{"formula": "monoclinic AlCuPt2", "sg": "No. 10", "case": "+1% uniaxial strain along [001]", "xc": "r²SCAN", "lattice constant a [Å]": 4.406, "lattice constant b [Å]": 2.847, "lattice constant c [Å]": 4.876, "density [g/cm³]": 14.04, "mean distance to the nearest neighbour [Å]": 2.613, "shortest distance from Pt to its first shell of neighbours [Å]": 2.613}
{"formula": "monoclinic C20H8N2S4", "sg": "No. 4", "xc": "rVV10", "lattice constant a [Å]": 12.77, "lattice constant b [Å]": 4.111, "lattice constant c [Å]": 15.33, "density [g/cm³]": 1.673, "mean distance to the nearest neighbour [Å]": 1.284, "β of the conventional cell [°]": 93.84, "experiment": "a = 12.581 Å (single crystal, 298 K, single-crystal X-ray diffraction, on the paper's own axes)"}
{"formula": "SrCaZnP2", "sg": "Cmc21", "case": "-3% biaxial strain in the (001) plane", "xc": "HSE06", "lattice constant a [Å]": 4.032, "lattice constant b [Å]": 15.72, "lattice constant c [Å]": 7.205, "density [g/cm³]": 3.709, "mean distance to the nearest neighbour [Å]": 2.622, "shortest distance from P to its first shell of neighbours [Å]": 2.397}
{"formula": "orthorhombic CuO (copper monoxide)", "sg": "No. 64", "case": "-0.5% uniaxial strain along [100]", "xc": "r²SCAN", "lattice constant a [Å]": 3.872, "lattice constant b [Å]": 5.424, "lattice constant c [Å]": 7.834, "density [g/cm³]": 6.422, "mean distance to the nearest neighbour [Å]": 1.948, "shortest distance from O to its first shell of neighbours [Å]": 1.948, "experiment": "unstrained CuO (tenorite, C2/c): density 6.51 g/cm³ (calculated from unit cell)"}
{"formula": "monoclinic Hf3Se4Te2", "sg": "No. 12", "case": "at 1 GPa", "xc": "r2SCAN+D3(BJ)", "lattice constant a [Å]": 14.41, "lattice constant b [Å]": 3.801, "lattice constant c [Å]": 9.021, "density [g/cm³]": 7.739, "mean distance to the nearest neighbour [Å]": 2.700, "shortest distance from Te to its first shell of neighbours [Å]": 2.861}
{"formula": "tetragonal AuIn3Sr4N4", "sg": "No. 107", "case": "+1.5% biaxial strain in the (001) plane", "xc": "r²SCAN", "lattice constant a [Å]": 5.454, "lattice constant c [Å]": 16.61, "density [g/cm³]": 6.372, "mean distance to the nearest neighbour [Å]": 2.236, "shortest distance from Au to its first shell of neighbours [Å]": 2.091, "longest distance from Au to its first shell of neighbours [Å]": 2.091}
{"formula": "orthorhombic SeO2 (selenious anhydride)", "sg": "No. 26", "case": "at 1 GPa", "xc": "HSE06+D3", "lattice constant a [Å]": 5.044, "lattice constant b [Å]": 4.457, "lattice constant c [Å]": 7.578, "density [g/cm³]": 4.327, "mean distance to the nearest neighbour [Å]": 1.676, "shortest distance from O to its first shell of neighbours [Å]": 1.619, "experiment": "SeO2 (selenolite, tetragonal, P42/mbc) at ambient pressure: density 4.161 g/cm³ (299 K, X-ray diffraction)"}
{"formula": "tetragonal rutile vanadium(IV) oxide", "case": "-1.2% uniaxial strain along [110]", "xc": "r²SCAN", "lattice constant a [Å]": 4.517, "lattice constant c [Å]": 2.848, "density [g/cm³]": 4.742, "mean distance to the nearest neighbour [Å]": 1.910, "shortest distance from O to its first shell of neighbours [Å]": 1.905, "longest distance from O to its first shell of neighbours [Å]": 1.928, "experiment": "unstrained VO2 (C4 (rutile type), P42/mnm): density 4.65 g/cm³; unstrained VO2 (P42/mnm): a = 4.556, c = 2.86 Å (cell with a = b)"}
{"formula": "orthorhombic RuLaSi2", "sg": "No. 63", "xc": "PBEsol", "lattice constant a [Å]": 4.272, "lattice constant b [Å]": 16.88, "lattice constant c [Å]": 4.143, "density [g/cm³]": 6.583, "mean distance to the nearest neighbour [Å]": 2.572}
{"formula": "tetragonal Ga2Se2Te", "sg": "No. 109", "case": "+0.75% biaxial strain in the (001) plane", "xc": "HSE06", "lattice constant a [Å]": 7.404, "lattice constant c [Å]": 10.84, "density [g/cm³]": 4.749, "mean distance to the nearest neighbour [Å]": 2.458, "shortest distance from Te to its first shell of neighbours [Å]": 2.573, "longest distance from Te to its first shell of neighbours [Å]": 2.573, "experiment": "unstrained Ga2Se2Te (I41md): a = 7.261, c = 10.72 Å (diffraction)"}
{"formula": "Fe2CoMn3", "sg": "P2/m", "case": "-1.5% biaxial strain in the (010) plane", "xc": "PBEsol", "lattice constant a [Å]": 4.168, "lattice constant b [Å]": 2.442, "lattice constant c [Å]": 5.871, "density [g/cm³]": 9.320, "mean distance to the nearest neighbour [Å]": 2.384, "shortest distance from Co to its first shell of neighbours [Å]": 2.395}
{"formula": "monoclinic Pd3RuGe4", "sg": "No. 6", "case": "+3% biaxial strain in the (001) plane", "xc": "r²SCAN", "lattice constant a [Å]": 5.977, "lattice constant b [Å]": 3.447, "lattice constant c [Å]": 6.281, "density [g/cm³]": 9.121, "mean distance to the nearest neighbour [Å]": 2.495, "shortest distance from Ru to its first shell of neighbours [Å]": 2.450}
{"formula": "Al5GaP5As", "sg": "P1", "xc": "HSE06", "lattice constant a [Å]": 5.507, "lattice constant b [Å]": 6.745, "lattice constant c [Å]": 7.790, "density [g/cm³]": 2.878, "mean distance to the nearest neighbour [Å]": 2.376}
{"formula": "orthorhombic Ti2Cl3Br3", "sg": "No. 38", "case": "+3% biaxial strain in the (010) plane", "xc": "r2SCAN+D3(BJ)", "lattice constant a [Å]": 5.986, "lattice constant b [Å]": 10.93, "lattice constant c [Å]": 6.631, "density [g/cm³]": 3.381, "mean distance to the nearest neighbour [Å]": 2.467, "shortest distance from Br to its first shell of neighbours [Å]": 2.519}
{"formula": "foordite tin niobate", "case": "+1.5% biaxial strain in the (001) plane", "xc": "r²SCAN", "lattice constant a [Å]": 17.43, "lattice constant b [Å]": 4.963, "lattice constant c [Å]": 5.526, "density [g/cm³]": 5.568, "mean distance to the nearest neighbour [Å]": 1.917, "shortest distance from Nb to its first shell of neighbours [Å]": 1.840, "experiment": "SnNb2O6 (C2/c): a = 17.12 Å (film, 20 nm, X-ray diffraction, on the paper's own axes)"}
{"formula": "tetragonal Ru4RhHf5", "sg": "No. 123", "case": "+1% biaxial strain in the (001) plane", "xc": "r²SCAN", "lattice constant a [Å]": 3.269, "lattice constant c [Å]": 15.96, "density [g/cm³]": 13.62, "mean distance to the nearest neighbour [Å]": 2.801, "shortest distance from Rh to its first shell of neighbours [Å]": 2.811, "longest distance from Rh to its first shell of neighbours [Å]": 2.811}